| Crystal | Space group | Case | Theory | Result | expt. |
|---|---|---|---|---|---|
| Ni3PtSi4 | #6 | [001] axis strained uniaxially by -1.2% | r²SCAN | lattice constant a 5.231 Å; lattice constant b 3.437 Å; lattice constant c 5.637 Å; density 7.923 g/cm³; mean distance to the nearest neighbour 2.296 Å; shortest distance from Si to its first shell of neighbours 2.235 Å | - |
| AlCu2Ti3 | #59 | [010] axis strained uniaxially by +2.4% | r²SCAN | lattice constant a 2.896 Å; lattice constant b 8.843 Å; lattice constant c 7.041 Å; density 5.482 g/cm³; mean distance to the nearest neighbour 2.606 Å; shortest distance from Ti to its first shell of neighbours 2.697 Å | - |
| Cd2Zn6SeS5Te2 | Cmm2 | +2% biaxial strain in the (001) plane | GGA-PBE | lattice constant a 8.329 Å; lattice constant b 8.354 Å; lattice constant c 11.31 Å; density 4.692 g/cm³; mean distance to the nearest neighbour 2.470 Å; shortest distance from Cd to its first shell of neighbours 2.576 Å | - |
| Sn2Si3Ge4C | P3m1 | at 4 GPa | GGA-PBE | lattice constant a 3.870 Å; lattice constant c 16.37 Å; density 4.882 g/cm³; mean distance to the nearest neighbour 2.324 Å; shortest distance from Sn to its first shell of neighbours 2.535 Å; longest distance from Sn to its first shell of neighbours 2.614 Å | - |
| h-boron nitride | - | biaxial ε_∥ = -1.5%, (0001) plane | rev-vdW-DF2 | lattice constant a 2.474 Å; lattice constant c 6.569 Å; density 2.367 g/cm³; mean distance to the nearest neighbour 1.428 Å; shortest distance from B to its first shell of neighbours 1.428 Å; longest distance from B to its first shell of neighbours 1.428 Å | unstrained BN (hexagonal, P63/mmc): density 2.27 g/cm³ (ceramic, sintered); unstrained BN (hexagonal, graphite-like, P63/mmc): a = 2.504, c = 6.674 Å |
| zinc metastannate (ZnSnO3) | #160 | - | rev-vdW-DF2 | lattice constant a 3.415 Å; lattice constant c 17.96 Å; density 6.375 g/cm³; mean distance to the nearest neighbour 2.050 Å; shortest distance from O to its first shell of neighbours 2.021 Å; longest distance from O to its first shell of neighbours 2.256 Å | - |
| AlB5P6 | #38 | - | PBE+D3(BJ) | lattice constant a 6.831 Å; lattice constant b 3.280 Å; lattice constant c 17.50 Å; density 2.261 g/cm³; mean distance to the nearest neighbour 1.883 Å; shortest distance from B to its first shell of neighbours 1.787 Å | - |
| MoO5W | #107 | under an applied pressure of 9 GPa | GGA-PBE | lattice constant a 5.231 Å; lattice constant c 8.564 Å; density 5.099 g/cm³; mean distance to the nearest neighbour 1.845 Å; mean distance from the Mo site to its 5 nearest neighbours 1.872 Å | - |
| alpha-VSO5 | P4/n | no spin | GGA-PBEsol | lattice constant a 6.283 Å; lattice constant c 4.090 Å; density 3.353 g/cm³; mean distance to the nearest neighbour 1.516 Å | VSO5 (α, P4/n): a = 6.261, c = 4.101 Å (powder), density 3.36 g/cm³ (powder, X-ray density) |
| ordered Hf0.5Zr0.5O2 | #7 | - | r²SCAN | lattice constant a 5.125 Å; lattice constant b 5.194 Å; lattice constant c 5.299 Å; density 7.964 g/cm³; mean distance to the nearest neighbour 2.076 Å; β of the conventional cell 99.41 ° | - |
| AlGa5Sb6 | #156 | - | r²SCAN | lattice constant a 4.347 Å; lattice constant c 21.23 Å; density 5.286 g/cm³; mean distance to the nearest neighbour 2.656 Å; shortest distance from Sb to its first shell of neighbours 2.650 Å; longest distance from Sb to its first shell of neighbours 2.674 Å | - |
| KMgSb | #129 | - | GGA-PBE | lattice constant a 4.840 Å; lattice constant c 8.348 Å; density 3.145 g/cm³; mean distance to the nearest neighbour 3.177 Å | a = 4.812, c = 8.202 Å (diffraction) |
| NbSi8Ti3 | #25 | - | GGA-PBEsol | lattice constant a 3.520 Å; lattice constant b 3.572 Å; lattice constant c 13.44 Å; density 4.534 g/cm³; mean distance to the nearest neighbour 2.496 Å; shortest distance from Si to its first shell of neighbours 2.397 Å | - |
| CNNbTa | #25 | [010] axis strained uniaxially by +2% | r²SCAN | lattice constant a 2.859 Å; lattice constant b 3.067 Å; lattice constant c 5.150 Å; density 11.03 g/cm³; mean distance to the nearest neighbour 2.239 Å; shortest distance from Nb to its first shell of neighbours 2.235 Å | - |
| Li2NiS4Ti | #10 | [001] axis strained uniaxially by -1% | GGA-PBEsol | lattice constant a 5.949 Å; lattice constant b 3.379 Å; lattice constant c 6.011 Å; density 3.421 g/cm³; mean distance to the nearest neighbour 2.378 Å; shortest distance from Li to its first shell of neighbours 2.485 Å | - |
| C2SiZr | #156 | - | GGA-PBEsol | lattice constant a 3.306 Å; lattice constant c 16.64 Å; density 4.534 g/cm³; mean distance to the nearest neighbour 1.989 Å | - |